Computed values

Zn8Te7S (P3m1) by DFT (PBEsol) => heat of formation -0.43 eV per atom
Mg2RuGa3 (R-3m) by PET-OMat-S (machine-learned potential) (remark: without LO-TO splitting) => highest Γ-point phonon frequency 308 1/cm
ZnHgTe2 (P3m1), -1.5% biaxial strain in the (11-20) plane by r2SCAN meta-GGA => strain energy 3.389 meV/atom, average of the two in-plane principal stresses (tension taken as positive) -1.117 GPa
TaCr2 (I4_1/amd) by HSE12s => computed band gap 0.00 eV
MgZrIrIn (F-43m), uniaxial [110] strain of +3% by HISS => computed Eg (direct) 1.922 eV
RbAuTeSe2 (C2/c) by PET-OMat-S (machine-learned potential) => Debye characteristic temperature from elastic data 108.9 K
BaYF5 (P4/mmm) by RPA@r2SCAN => heat of formation -4.29 eV per atom
PbSi5C6 (C222) by DFT-LDA => directionally averaged hole effective mass (harmonic mean) 0.511 m₀
ilmenite-type MnNiO3, (0001) in-plane biaxial strain of -1% by DFT (PBEsol) => largest atomic spin magnetic moment 2.235 Bohr magnetons, strain energy 2.198 meV/atom, average of the two in-plane principal stresses (tension taken as positive) -3.934 GPa [measured: unstrained MnNiO3 (R-3): ordered moment = 2.2 μB (for Mn, neutron diffraction)]
Sr2NiO2F2 (I4/mmm) by WC => lowest ω_opt(Γ) (< 0 if imaginary) 126.7 1/cm
bismuth selenide bromide (P2_1/m), strained +3.38% in shear between [010] and [100] by r2SCAN+D3(BJ) (remark: without LO-TO splitting) => highest Γ-point phonon frequency 183 1/cm [measured: BiSeBr (Pnma): highest zone-centre phonon = 180 cm⁻¹ (film, Raman)]
Zn6TiO8 (Fm-3m), ε = +1.5% along [111], all other strain components zero by HISS => computed band gap 4.24 eV
SnGe5Pb2 (R3m) by optB88-vdW => heat of formation 0.19 eV per atom
SnGe4O9 (C2) by AK13 => relative permittivity εr (electronic contribution, averaged over directions) 3.474, zero-frequency electronic refractive index (directional average) 1.864
In3AlP2As2 (Amm2), uniaxial [001] strain of +0.5% by DD-r2SCANH => computed Eg (direct) 1.470 eV
Mo3RhAl4 (Cmmm), constrained to the Ru3RhAl4 lattice by r2SCAN meta-GGA => avg. NN distance rNN 2.517 angstrom, mean distance d_avg of the 8 nearest atoms from the Mo site 2.618 angstrom
Ge3C (Imm2) by r2SCAN meta-GGA => heat of formation 0.67 eV per atom
Ag2AlF5 (Immm) by CAM-B3LYP => computed band gap 6.78 eV
LaPtGe3 (I4mm) by DFT (PBEsol) => volume 19.9 Å^3/atom
Cu3Au-type TiIr3, (111) in-plane biaxial strain of -1% by r2SCAN meta-GGA => volume 14.1 Å^3/atom [measured: unstrained TiIr3 (Pm-3m): volume = 14.21 Å³/atom (diffraction)]
zinc-blende magnesium selenide (F-43m), (110) in-plane biaxial strain of -2.25% by SCAN => strain energy 7.114 meV/atom, average of the two in-plane principal stresses (tension taken as positive) -1.860 GPa
Mn2RuC6N6 (P-31m) by MACE-MPA-0 (machine-learned potential) (remark: not the ground state) => heat of formation 0.06 eV per atom
CdSrICl3 (R3m) by DFT (PBEsol) => bulk modulus 10 GPa
CaRhGeSi2 (I4mm), constrained to the SrRhGeSi2 lattice by r2SCAN meta-GGA => density of electronic states g(E) within roughly 0.2 eV on either side of the Fermi level 0.367 states/eV per atom, ħω_p (directional average) 4.183 eV, ħω_p,ab 4.058 eV, c-axis Drude plasma frequency 4.423 eV, orientationally averaged ρλ figure of merit 17.36 10⁻¹⁶ Ω m², resistivity–mean free path product in the basal plane 17.98 10⁻¹⁶ Ω m²
Mg4STe3 (Cm) by r2SCAN+SOC => heat of formation -1.17 eV per atom
CsNaSe (P-6m2) by DFT (PBEsol) => heat of formation -1.03 eV per atom
Zn3SnS4 (I-42m) by DFT (PBEsol) => directionally averaged hole effective mass (harmonic mean) 0.764 m₀
BeCdGe2As4 (I-4) by TASK => me* 0.22 m₀
HfRuVSi2 (I-4m2) by HISS (remark: doubtful) => volume 15.2 Å^3/atom
BaScSiF (P4/nmm), (100) in-plane biaxial strain of -0.75% by HISS => lowest ω_opt(Γ) (< 0 if imaginary) 63.89 1/cm
ScIn2Al (P4/mmm) by PET-OMAD-S (machine-learned potential) => volume 20.3 Å^3/atom
PdNb2S6 (C2/m) by vdW-DF3-opt2 => density of electronic states g(E) within roughly 0.2 eV on either side of the Fermi level 0.170 states/eV per atom